First-principles data

Compound	Symmetry	Case	Theory	Remark	Result	lab value
YAgO2	P63/mmc, no. 194	P = 4 GPa	r2SCAN	-	average volume per atom 16.0 Å3/atom	-
Zr3CN2	P-3m1	on the lattice of Ti3CN2	r2SCAN	-	e-ph resistivity at 300 K (I ∥ ab) 6.902 μΩ-cm; 300 K lattice-scattering resistivity along c 6.303 μΩ-cm; λ 0.501; mean free path le of conduction electrons at 300 K 12.17 nm	-
CrB-type nickel monoboride	-	-	r2SCAN	-	unit cell dimension a 2.916 Å; length of lattice vector b 7.309 Å; c-axis lattice parameter 2.966 Å; crystal density 7.304 g/cm^3; mean nearest-neighbor separation 1.935 Å	a = 2.925, b = 7.396, c = 2.966 Å (diffraction, on the paper's own axes), density 7.13 g/cm³ (CrB type)
Cu2CdSnS2Te2	C2, no. 5	-	r2SCAN	-	average volume per atom 25.4 Å3/atom	-
Sr2CuAuO4	P4/mmm	-	PBEsol	-	total magnetic moment per atom 0.02 Bohr magnetons per atom	-
Cu6SnWSe8	F-43m	-	r2SCAN	-	enthalpy of formation -0.37 eV per atom	-
BaZrWO6	P312, no. 149	-	r2SCAN	without LO-TO splitting	highest Γ-point phonon frequency 789 cm-1	-
BaSr3SbBr5	Imm2	-2.4% biaxial strain in the (010) plane, other dimensions held	r2SCAN	-	softest optical mode frequency at q = 0 (negative if unstable) 36.95 cm-1; mean high-frequency relative permittivity 3.990; static refractive index n(0) averaged over directions 1.997	-
Be3CdSeTe3	R3m	-	TM	-	calculated direct gap Eg,dir 1.070 eV	-
Ti3Ni	P4/mmm, no. 123	-	PBEsol+DMFT	-	calculated E_gap 0.00 eV	-
Na3La3S3Te2Se	Cm, no. 8	-	r2SCAN	-	εs 14.4	-
ScRhPt2	P4/mmm, no. 123	-	SevenNet-0 (machine-learned potential)	-	average volume per atom 15.8 Å3/atom	-
AlBN2	Cm, no. 8	biaxial ε∥ = -0.5%, (100) plane	r2SCAN+rVV10	-	unit cell dimension a 5.639 Å; length of lattice vector b 2.697 Å; c-axis lattice parameter 4.789 Å; crystal density 3.078 g/cm^3; mean nearest-neighbor separation 1.581 Å; smallest first-neighbour distance of boron 1.494 Å	-
Ti4CuAl3	P3m1, no. 156	-	SevenNet-l3i5 (machine-learned potential)	-	softest optical mode frequency at q = 0 (negative if unstable) 43.05 cm-1	-
NbCoNiAl	F-43m	-	PBEsol+SOC	-	N(E) within ~0.2 eV of EF 0.996 states/eV per atom; largest single-site spin moment (m_max) 0.545 μB; maximum magnitude of the site-projected orbital moment 0.027 μB	-
SrTiBr6	R-3m	-	PBEsol	-	average volume per atom 41.0 Å3/atom	-
AgSc3As2Se2	P-4m2, no. 115	-	r2SCAN+SOC	-	average volume per atom 27.9 Å3/atom	-
Sr6AsN	C2/m, no. 12	uniaxial strain ∥ [100]: -3%	PBEsol	-	softest optical mode frequency at q = 0 (negative if unstable) 50.25 cm-1	-
ordered Ba0.5Sr0.5Zn2	Immm, no. 71	-	r2SCAN	-	calculated E_gap 0.00 eV	-
CaPbTe2	R-3m, no. 166	-	PBEsol	-	average volume per atom 32.6 Å3/atom	-
AgIn3As2Se2	P-4m2, no. 115	-	PBEsol0	-	calculated direct gap Eg,dir 1.079 eV	-
AgAl5	Pmmm, no. 47	-	PBEsol	without LO-TO splitting	highest Γ-point phonon frequency 315 cm-1	-
Cs2KCo3Se6	C2/m, no. 12	-	PBEsol	-	incompressibility 59 GPa	-
ordered Cd0.25Zn0.75O	P3m1, no. 156	-	AM05	-	calculated E_gap 0.19 eV	Cd0.25Zn0.75O (alloy, P63mc): band gap 2.46 eV (film, near-band-edge luminescence)
Sn2GeS5Se	P3m1, no. 156	-	r2SCAN+rVV10	-	crystal density 4.503 g/cm^3; mean nearest-neighbor separation 2.540 Å; unit cell dimension a 3.610 Å; c-axis lattice parameter 17.95 Å; mean distance d_avg of the 6 nearest atoms from the Ge site 2.472 Å	-
barium zinc oxide (BaZnO2)	P3121, no. 152	uniaxial strain ∥ [0001]: -1.2%	DD-r2SCANH	-	calculated E_gap 5.06 eV	-
FeCoSn4	I422	-	PBEsol	-	total magnetic moment per atom 0.15 Bohr magnetons per atom	-
Sc2PBi	P63/mmc, no. 194	(11-20) plane strained biaxially by +1.5%, remaining dimensions unchanged	r2SCAN	without LO-TO splitting	highest Γ-point phonon frequency 288 cm-1	-
HfTaCd	P4/nmm, no. 129	in the unit cell of HfTaAg	LAK	-	N(E) within ~0.2 eV of EF 0.587 states/eV per atom	-
NbSiAs	P4/nmm, no. 129	biaxial ε∥ = -1%, (110) plane	MACE-MPA-0 (machine-learned potential)	-	strain energy 4.215 meV atom⁻¹; half-trace of the in-plane stress tensor (compression negative) -4.174 GPa	-
MgCdZn4Te6	Pmm2	-	PET-OMat-S+D3(BJ) (machine-learned potential)	without LO-TO splitting	highest Γ-point phonon frequency 297 cm-1	-
SrAgSCl	P4/nmm	-	r2SCAN	-	softest optical mode frequency at q = 0 (negative if unstable) 40.99 cm-1; mean high-frequency relative permittivity 5.078; static refractive index n(0) averaged over directions 2.253	-